| Crystal | Space group | Case | Theory | Shear modulus [GPa] | Young's modulus [GPa] | observed |
|---|---|---|---|---|---|---|
| Mn5SiO12 | Cmmm | - | r2SCAN+U | 138 | 351 | - |
| Ga4Cu3Cr3V9SiC4 | R3 | - | r²SCAN | 128 | 314 | - |
| chalcopyrite CuGaSe2 | I-42d | - | r²SCAN | 32 | 84 | - |
| SiO | Cmcm | - | r2SCAN+rVV10 | 53 | 124 | - |
| BeCu4O5 | I-4m2 | - | r2SCAN+U | 37 | 105 | - |
| Mn2Ti | P6_3/mmc | - | PBEsol | 68 | 185 | Young's modulus = 217 GPa (micro-indentation at room temperature) |
| Re5W3C8 | P-6m2 | - | r²SCAN | 284 | 697 | - |
| Fe3Sr5F19 | Cc | - | r2SCAN+U | 25 | 66 | - |
| KCrTe2 | R-3m | - | r2SCAN+rVV10 | 24 | 60 | - |
| WAlO2Cl4 | C2/m | - | r²SCAN | 24 | 59 | - |
| AlMn2AgTe4 | I-42m | - | r2SCAN+rVV10 | 14 | 38 | - |
| Ti4CrC5 | I4/m | - | r²SCAN | 179 | 435 | - |
| Al5Au3Mg | Imm2 | - | PBEsol | 36 | 97 | - |
| Co2Cr3SiC | Fd-3m | - | r²SCAN | 144 | 366 | - |
| Co2KGe2 | I4/mmm | - | r²SCAN | 26 | 51 | - |
| FeZnOCl3 | P2_1/c | - | r2SCAN+U+rVV10 | 8 | 21 | - |
| MnVO2 | R-3m | - | r2SCAN+U | 73 | 193 | - |
| Nb5O7 | Pmm2 | - | r²SCAN | 101 | 262 | - |
| AgCu2AsS4 | I-4 | - | r2SCAN+rVV10 | 25 | 67 | - |
| OsTi4La7O21 | P3c1 | - | r2SCAN+U | 76 | 197 | - |
| Cr2GeC MAX phase | - | NSP calculation | r²SCAN | 86.2 | 229 | Cr2GeC (211 MAX phase, P63/mmc): shear modulus = 80 GPa; Cr2GeC (P63/mmc): Young's modulus = 245 GPa |
| SnGe7 | P-43m | - | r²SCAN | 48 | 115 | - |
| RuNi2Na3O6 | Fddd | - | r2SCAN+U | 78 | 193 | - |
| Nb2AsP | Pmn21 | - | PBEsol | 88 | 224 | - |